{"formula": "CeB6", "sg": "Pm-3m, #221", "xc": "SCAN", "spin moment of Ce [μB]": 0.97, "lab value": "ordered moment = 0.7 μB (CaB6 type, for Ce, 1.3 K)"}
{"formula": "ZnCr2O4", "sg": "Fd-3m, #227", "xc": "PBE+U", "spin moment of Cr [μB]": 2.46}
{"formula": "K3YF6", "sg": "P2_1/c, #14", "xc": "r²SCAN+D4", "highest phonon at Γ with LO-TO splitting [cm⁻¹]": 473}
{"formula": "B1 BaO", "xc": "r²SCANh", "static dielectric constant": 51.8, "lab value": "static permittivity = 34 (rocksalt)"}
{"formula": "1T-TiTe2", "xc": "revPBE+D3", "volume [Å³ per atom]": 24.2, "lab value": "volume = 26.76 Å³/atom (diffraction)"}
{"formula": "scheelite-type CaMoO4", "xc": "revPBE+D3", "volume [Å³ per atom]": 13.2, "lab value": "volume = 12.99 Å³/atom (298 K, diffraction)"}
{"formula": "K2SO4", "sg": "Pnma, #62", "xc": "LDA", "remark": "without LO-TO splitting", "highest zone-center phonon frequency [cm⁻¹]": 1169, "lab value": "highest zone-centre phonon = 1146 cm⁻¹ (powder, Raman)"}
{"formula": "Tl-2212 (Tl2Ba2CaCu2O8)", "xc": "HSE06+D3", "calculated band gap [eV]": 1.13}
{"formula": "La4FeSb2S10", "sg": "Pbcm, #57", "xc": "r²SCAN+D3", "spin moment of Fe [μB]": 3.16}
{"formula": "marcasite-type RuSb2", "sg": "Pnnm, #58", "case": "r2SCAN-optimized structure", "xc": "DD-RSH-CAM", "calculated least direct gap [eV]": 0.72, "lab value": "smallest direct gap = 0.79 eV (orthorhombic marcasite-type, single crystal, along c, infrared reflectivity)"}
{"formula": "ScSI", "sg": "Pmmn, #59", "xc": "r²SCAN, corrected for spin-orbit coupling", "formation energy [eV per atom]": -1.88}
{"formula": "perovskite LaRhO3", "xc": "vdW-DF3-opt2", "volume [Å³ per atom]": 12.5, "lab value": "volume = 12.43 Å³/atom (294 K, diffraction)"}
{"formula": "BaAl4Se7", "sg": "Pc, #7", "case": "r2SCAN+rVV10 optimized structure", "xc": "r²SCAN0", "calculated band gap [eV]": 4.32}
{"formula": "Cs2CO3", "sg": "P2_1/c, #14", "xc": "HSEsol", "calculated band gap [eV]": 5.08}
{"formula": "LuFe2O4", "sg": "R-3m, #166", "xc": "LDA", "remark": "in its own antiferromagnetic order", "net magnetic moment [μB per atom]": 0.00, "lab value": "saturation moment per atom = 0.4143 μB (charge-ordered layered rhombohedral-derived, magnetisation)"}
{"formula": "BaCuSF", "sg": "P4/nmm, #129", "xc": "HSEsol", "formation energy [eV per atom]": -2.28}